Calculated properties

With PBEsol, we obtain for CdMnSSe [Cm, No. 8] (biaxially strained by -0.5% in the (001) plane) a volume per atom of 24 Å³/atom.

In experiments on Sc (P63/mmc), the volume is 24.97 Å³/atom (diffraction). With MACE-MPA-0 (machine-learned potential), we obtain for Sc [P6/mmm, No. 191] a volume per atom of 24 Å³/atom.

Experimentally, unstrained AgBiS2 (P-3m1) has a volume of 22.79 Å³/atom (diffraction). Calculations on AgBiS2 [R-3m, No. 166] (uniaxial strain ∥ [11-20]: +1.2%) with PBEsol yield a volume per atom of 21 Å³/atom.

Calculations on Zr2CoAuIn [Cmmm, No. 65] with AM05 yield a volume per atom of 18 Å³/atom.

With rev-vdW-DF2, we obtain for ReVS2Se2 [P-6m2, No. 187] a volume per atom of 19 Å³/atom.

Calculations on CaTi2SnO6 [Fm-3m] with SevenNet-0 (machine-learned potential) yield a volume per atom of 12 Å³/atom.

Calculations on HfSn2O6 [P-3m1, No. 164] with PBEsol yield a volume per atom of 11 Å³/atom.

With EAM (force field), we obtain for Au2CoAl [P3m1] (at 2.5 GPa) (remark: doubtful: it relaxed to a cell whose proportions differ from the given one's by over 8%) a volume per atom of 15 Å³/atom.

With PET-OMat-S (machine-learned potential), we obtain for Ba2ZrSnO6 [P4/mmm, No. 123] (ordered, space group P4/mmm, 67% unlike pairs) a volume per atom of 15 Å³/atom.

As measured, unstrained Fe (Im-3m) has a volume of 11.73 Å³/atom (diffraction). With PBE, we obtain for ε-Fe (biaxially strained by +2.25% in the (10-10) plane) (remark: doubtful) a volume per atom of 10 Å³/atom.

Calculations on PdCuSn2 [P3m1] with MACE-MPA-0 (machine-learned potential) yield a volume per atom of 20 Å³/atom.

Calculations on WNbSiGe [Pmm2, No. 25] with PBEsol yield a volume per atom of 16 Å³/atom.